Simulation summary

crystal	space group	case	functional	remark	result	experimental value
triclinic silicon dioxide	P1, no. 1	-	HSE06	-	theoretical band-gap energy 7.5 eV	SiO2 (amorphous, fused silica): band gap = 9.0 eV (298 K)
orthorhombic Be2HgTe4Zn	Pmm2, no. 25	-	r2SCAN	doubtful	hole conductivity effective mass (directional harmonic mean) 0.278 m0	-
cubic Cd3Nb	Pm-3m, no. 221	-	PBEsol+DMFT	-	largest long-lived d-shell local moment in the paramagnetic state 0.263 Bohr magnetons; maximum short-time (τ = 0) d-shell moment 1.877 Bohr magnetons; ratio of the quasiparticle effective mass to the band mass 1.212	-
trigonal AlNi2Si2	P-3m1, no. 164	-	PBEsol	-	softest optical mode frequency at q = 0 (negative if unstable) 100.2 1/cm	-
monoclinic As2Bi6La3Sb	C2/m, no. 12	under biaxial strain of -1% in the (010) plane	r2SCAN	without LO-TO splitting	highest phonon wavenumber at q = 0 (without LO–TO splitting) 128 1/cm	-
orthorhombic BaCdCu2O4	Cmmm, no. 65	-	LDA	doubtful: it includes the strain energy of another functional's geometry	formation energy referenced to the Cmmm phases of BaCu3O4 and BaCd3O4 58.61 meV atom⁻¹	-
tetragonal Cu2IrRh	P4mm, no. 99	-	PET-OMat-S (machine-learned potential)	-	isotropic shear modulus μ (Hill approximation) 92.84 GPa; E_VRH 240.2 GPa; elastic stiffness coefficient c11 338.7 GPa; elastic stiffness coefficient c12 115.8 GPa; elastic stiffness coefficient c13 157.4 GPa; elastic stiffness coefficient c33 226.0 GPa	-
trigonal N5Nb2Ru2Ta	P3m1, no. 156	-	SevenNet-l3i5 (machine-learned potential)	-	heat of formation -0.4 eV per atom	-
La4Ti3O12	R-3	+1.2% biaxial strain in the (11-20) plane	r2SCAN	-	c-axis lattice parameter 26.53 Å; D_calc 6.224 g/cm3; average nearest-neighbor distance ⟨dNN⟩ 2.022 Å; minimum first-shell distance around Ti 1.864 Å; distance from titanium to the furthest atom in its first coordination sphere 2.127 Å; strain perpendicular to the (11-20) plane -0.838 %	unstrained La4Ti3O12 (12R, R-3): a = 5.551, c = 26.178 Å
tetragonal indium(III) antimonide	P42/mnm, no. 136	-	SCAN+rVV10	-	atomic volume 36 Å³ per atom	InSb (F-43m): volume = 34.12 Å³/atom (diffraction)
cubic CsRbSe	F-43m, no. 216	-	PBEsol	-	isotropic shear modulus μ (Hill approximation) 5.73 GPa; E_VRH 15.19 GPa; elastic stiffness coefficient c11 24.63 GPa; elastic stiffness coefficient c12 9.39 GPa; elastic stiffness coefficient c44 4.73 GPa	-
RbNbO3	P4mm	on the lattice of KNbO3	sX-LDA	-	theoretical smallest valence-to-conduction band gap at the same k-point 3.618 eV	-
tetragonal AgGaMg2O4	I-42m, no. 121	-	PBEsol	-	softest optical mode frequency at q = 0 (negative if unstable) 81.22 1/cm	-
trigonal Mo2NbSe2Te4	P3m1, no. 156	under biaxial strain of -4.5% in the (0001) plane	r2SCAN+rVV10	-	atomic volume 23 Å³ per atom	-
trigonal LiSe2Zr	P-3m1, no. 164	-1.5% [0001] uniaxial strain	r2SCAN+SOC	-	electronic DOS in a window of about ±0.2 eV centered on the Fermi energy 0.410 states/eV per atom; mean Fermi velocity ⟨vF⟩ 5.124 10⁵ m/s; strain energy per atom 1.266 meV atom⁻¹; σ (uniaxial, tension positive) -1.351 GPa	-
tetragonal O8SbVY2	I-4m2, no. 119	in the Y2VAsO8 lattice	HSE06	-	theoretical band-gap energy 5.4 eV	-
Ba3Hf3Sb5P	Cm	-	optPBE-vdW	-	heat of formation -0.8 eV per atom	-
tetragonal silver aluminum disulfide	P-4m2, no. 115	-	HSE06	-	atomic volume 21 Å³ per atom	AgAlS2 (P3m1): volume = 18.14 Å³/atom (diffraction)
RbIrS2	R-3m	-	MACE-MPA-0+D3(BJ) (machine-learned potential)	without LO-TO splitting	highest phonon wavenumber at q = 0 (without LO–TO splitting) 341 1/cm	-
rhombohedral ordered HgSe0.2Te0.8	R3m, no. 160	-	MS-PBEl	doubtful: it includes the strain energy of another functional's geometry	heat of formation -0.2 eV per atom	-
hexagonal cobalt monoboride	P63/mmc, no. 194	in the PtB lattice	r2SCAN	without LO-TO splitting	highest phonon wavenumber at q = 0 (without LO–TO splitting) 633 1/cm	-
rhombohedral CHfOZr	R3m, no. 160	-	SevenNet-0 (machine-learned potential)	-	atomic volume 13 Å³ per atom	-
tetragonal AsAuCu2Se4	I-42m, no. 121	-	LDA	-	atomic volume 22 Å³ per atom	-
hexagonal AlC4SiTi6	P-6m2, no. 187	-	LDA	-	electronic DOS in a window of about ±0.4 eV centered on the Fermi energy 0.312 states/eV per atom	-
tetragonal Pd2PtSc	P4/mmm, no. 123	-	HSE06	-	theoretical band-gap energy 0.0 eV	-
SrPbS2O8	P-3m1	-	HSE06	-	heat of formation -1.9 eV per atom	-
monoclinic BiKO2	C2/c, no. 15	-	RS-DDH	-	theoretical band-gap energy 3.5 eV	-
monoclinic GePtV	P21/m, no. 11	-	PBEsol	-	theoretical band-gap energy 0.0 eV	-
rhombohedral As2Ba3O8	R-3m, no. 166	-	r2SCAN+D3(BJ)	-	atomic volume 16 Å³ per atom	volume = 15.63 Å³/atom (diffraction)
Ca4TaNbN6	C2	-	r2SCAN	-	electron band mass 0.53 m0	-
Cs3RbAs4H4	P1	at 2 GPa	MACE-MPA-0+D3(BJ) (machine-learned potential)	without LO-TO splitting	highest phonon wavenumber at q = 0 (without LO–TO splitting) 1763 1/cm	-
tetragonal Ag3Pt	P4/mmm, no. 123	-	PBEsol	-	atomic volume 16 Å³ per atom	-